Ge-I; DFT-PBE; volume: 23.9 A^3/atom; vs observed: volume 22.64 Å³/atom (298 K, diffraction)
NiZnS4 (space group P21/c); DFT-PBEsol; volume: 15.5 A^3/atom
C3GeSi4 (space group P-43m, No. 215), point defect P_Ge, 1 of 4 replaced; BLYP (remark: doubtful: it includes the strain energy of another functional's geometry); substitution energy E_sub: -2.26 eV
α-SnSe (space group Pnma), sheet, 3 layers; optB88-vdW; valence band maximum below the vacuum level: 4.72 eV; vs observed: SnSe (orthorhombic (GeS-type, Pnma)): ionisation energy 4.92 eV ((100) face, XPS secondary cut-off)
AlIn2P2Sb (space group I4mm, No. 107), (100) facet, 3.7 Å thin film; DFT-PBE; calculated energy gap: 0.00 eV
PtPdSi2 (platinum palladium silicide) (space group Pmc21, No. 26); DFT-r2SCAN; DOS within ~0.2 eV of E_F: 0.232 states/eV per atom
CrTaO4 (space group Cmmm); DFT-PBEsol; volume: 10.7 A^3/atom
PtPdGeSi (space group Pmn21), (100) surface, 3.6 Å film; DFT (LDA) (remark: doubtful: it includes the strain energy of another functional's geometry); surface energy per unit area: 1.31 J/m²
alpha-N4Si3 (space group P31c, No. 159), point defect O_N (site 3 of 4), 1 of 16 replaced; DFT-PBE; substitution energy E_sub: 0.80 eV
Ti-Zn-Rh compound Ti2Zn3Rh3 (space group Fmmm, No. 69); DFT-PBE (remark: doubtful: it includes the strain energy of another functional's geometry); enthalpy of mixing ΔH_mix from the Pm-3m end members TiRh3 and TiZn3: -104.0 meV per atom
LiNbO2 (space group P63/mmc), N substituting for O, 1 in 16; DFT-PBEsol; calculated largest eigenvalue gap in the neighborhood of the Fermi level: 1.295 eV; calculated gap between the highest occupied and lowest unoccupied levels: 0.000 eV
tetragonal BaF4Sn, nanosheet, layer count 2; PBE+D3; valence band maximum below the vacuum level: 5.44 eV
TiSn3O8 (space group C222); DFT-PBE; volume: 13.6 A^3/atom
TaW2MoN4 (tantalum tungsten molybdenum nitride) (space group P3m1, No. 156), point defect V_Ta^{0}, 32 atoms/cell; DFT-PBEsol; average outward displacement of the defect's nearest neighbors: -0.240 Å; maximum host-atom displacement: 1.475 Å
RuNi2Si6 (space group Immm), (001) surface, 11.7 Å film; DFT-r2SCAN; calculated energy gap: 0.00 eV
ordered Sn0.5Si0.25Ge0.25Se0.5S1.5, nanosheet; HSE06@PBE; valence band maximum below the vacuum level: 6.74 eV